| Formula | Space group | System | Functional | Remark | Result | observed |
|---|---|---|---|---|---|---|
| Ba2ScTaO6 | Amm2 | +0.5% uniaxial strain along [010] | PBE | - | average volume per atom 15 Å3/atom | - |
| Ni₂Al₅ intermetallic | I4/mmm, #139 | +2.4% [110] uniaxial strain | PBEsol | doubtful | elastic strain energy 3.430 meV per atom | - |
| SrSc₂TiO₆ (strontium scandium titanium oxide) | R3, #146 | - | GW (G₀W₀@PBE) | - | theoretical energy band gap 5.4 eV | - |
| ZrSiC₂ | P6₃mc, #186 | - | optB86b-vdW | - | formation enthalpy 0.0 eV per atom | - |
| BaCaNb₂O₆ (barium calcium niobium oxide) | P4/mmm, #123 | - | revTPSS | doubtful | average DOS within approximately ±0.2 eV of the Fermi level 0.245 states/eV per atom | - |
| beta-Bi₂Pd | - | uniaxial ε_[110] = -3.6%, ε_⊥ = 0 | LDA | - | average DOS within approximately ±0.2 eV of the Fermi level 0.382 states/eV per atom; mean Fermi speed 9.560 10⁵ m/s; elastic strain energy 11.41 meV per atom; applied uniaxial stress (σ > 0 for tension) -4.309 GPa | - |
| Hf₂TiSnS₈ (hafnium titanium tin sulfide) | - | sheet, biaxial strain ε_∥ = +0.8% | SevenNet-0 (machine-learned potential) | - | elastic strain energy 1.104 meV per atom; average in-plane stress (tensile positive) 0.579 N/m | - |
| PtSSe | - | sheet, +1% biaxial strain in its plane | GFN1-xTB (tight binding) | - | elastic strain energy 1.702 meV per atom; average in-plane stress (tensile positive) 0.701 N/m | - |
| ordered Ga₀.₇₅Al₀.₂₅N | Cm, #8 | +2% (001) biaxial strain, out-of-plane dimension fixed | PBE | - | ⟨d_NN⟩ 1.959 Å; distance from aluminum to the closest atom in its first coordination shell 1.924 Å; longest Al–neighbour distance in the first coordination sphere 1.950 Å | - |
| MgCd₃S₂Se₂ | Amm2, #38 | - | PBEsol | - | CBM effective mass 0.12 m_e | - |
| alpha-silicon nitride | - | uniaxial ε_[0001] = +1.6%, ε_⊥ = 0 | GFN1-xTB (tight binding) | doubtful | directionally averaged hole effective mass (harmonic mean) 3.436 m_e | - |
| Ti₂VWSi₈ (titanium vanadium tungsten silicide) | C222, #21 | -3% biaxial strain parallel to (001) | r2SCAN | - | average volume per atom 13 Å3/atom | - |
| HgMg₂SeTe₂ | P3m1, #156 | +2.4% biaxial strain parallel to (0001) | GW (G₀W₀@PBE) | - | theoretical lowest direct band-gap energy E_dir 0.823 eV | - |
| TiMo₂TaS₈ (titanium molybdenum tantalum sulfide) | P3m1, #156 | - | PBE+D3(BJ) | - | average volume per atom 18 Å3/atom | - |
| boron subphosphide (B₆P) | R3̄m, #166 | - | PBEsol | without LO-TO splitting | highest-frequency Γ mode without LO–TO splitting 1055 cm⁻¹ | - |
| SrPd₂As₂ (strontium palladium arsenide) | P4/nmm, #129 | - | PBEsol | - | average volume per atom 19 Å3/atom | - |
| ordered Cd₀.₂₅Zn₀.₇₅O | C2/m, #12 | - | PBEsol | doubtful: it includes the strain energy of another functional's geometry | formation enthalpy -1.4 eV per atom | - |
| CsCl-type AuZn | - | - | LDA | - | average DOS within approximately ±0.2 eV of the Fermi level 0.216 states/eV per atom | - |
| Na₂SO | P31m, #157 | - | PBE | - | lattice parameter a 7.176 Å; unit-cell parameter c 4.842 Å; crystallographic density D_x 2.170 g cm⁻³; ⟨d_NN⟩ 2.056 Å; distance from sodium to the closest atom in its first coordination shell 2.286 Å; longest Na–neighbour distance in the first coordination sphere 2.502 Å | - |
| lead titanate (PbTiO₃) | R3m, #160 | +2% [0001] uniaxial strain | PBE | - | average volume per atom 13 Å3/atom | unstrained PbTiO3 (P4mm): volume 12.68 Å³/atom (298 K, diffraction) |
| TaMoC₂ (tantalum molybdenum carbide) | R3̄m, #166 | at 6 GPa | PBE | - | average DOS within approximately ±0.2 eV of the Fermi level 0.437 states/eV per atom; mean Fermi speed 5.759 10⁵ m/s | - |
| ordered Zr₀.₅Hf₀.₅O₂ | P4/mmm, #123 | - | PBEsol | without LO-TO splitting | highest-frequency Γ mode without LO–TO splitting 684 cm⁻¹ | - |
| zincblende gallium nitride | - | +0.8% biaxial strain parallel to (001) | PBE | - | average volume per atom 12 Å3/atom | unstrained GaN (P63mc): volume 11.52 Å³/atom (diffraction) |
| TiVO₄ (titanium vanadium oxide) | Pmn2₁, #31 | - | SCAN | doubtful: it includes the strain energy of another functional's geometry | formation enthalpy -2.9 eV per atom | - |